PBE gives an Al-on-Pt substitution (AlPt) in MgPtO$_2$ (magnesium platinum oxide) in R$\bar{3}$m, #166 (1/7 substitution) a substitutional energy of -3.94 eV.
PBEsol predicts that the (010) face of Pb$_3$HgSeTe$_3$ in Amm2, #38 (12.1 Å slab) has a calculated direct gap E$_g$,dir of 0.959 eV.
revPBE+D3(BJ) gives Cd2In2AlGaO8 in C2/m (remark: doubtful: it includes the strain energy of another functional's geometry) a CdInGaO$_4$–CdInAlO$_4$ mixing energy (Imma endmembers as reference) of 1.939 meV/atom.
PBE predicts that the (110) face of chalcopyrite CuGaSe$_2$ (4.0 Å slab) has a specific surface energy of 0.26 J m-2.
PBE+D3(BJ) predicts that an ultrathin sheet of In$_2$Te$_3$ (indium telluride) in R$\bar{3}$m, #166 (3L) has a cleavage energy of 0.56 J m-2.
PBEsol predicts that PbSnSSe in P3m1 has a lowest zone-center optical phonon frequency (negative if imaginary) of 38.62 cm⁻¹.
PET-OMAD-S (machine-learned potential) gives Y$_2$ScAlN$_4$ (yttrium scandium aluminum nitride) in R3m, #160 (remark: without LO-TO splitting) an ω$_{max}$(Γ) of 647 cm⁻¹.
PBE+D3(BJ) gives an ultrathin sheet of Ga$_2$TeSe in P3m1, #156 (3L) (remark: doubtful) an electron affinity of 4.39 eV.
PBE predicts that the (11$\bar{2}$0) face of PdCoOSe in R3m, #160 (4.8 Å slab) has a specific surface energy of 0.55 J m-2.
PBE predicts that the (100) face of alpha-NbPd$_3$ (7.9 Å slab) has a specific surface energy of 2.04 J m-2.
PBE0@PBE gives the (11-20) surface of NaSnP in P63mc (3.9 Å film) a calculated electronic band gap of 2.07 eV. In the lab, bulk NaSnP (P63mc) shows an optical gap of 0.95 eV (from a Tauc plot for an indirect gap, at an unstated temperature, by diffuse reflectance).
PBE0@PBE gives InGaPAs in R3m, #160 (with -0.75% equibiaxial strain parallel to (0001) in the ordered crystal's frame) a calculated maximum gap around the Fermi energy of 1.424 eV and a calculated HOMO-LUMO gap of 1.424 eV.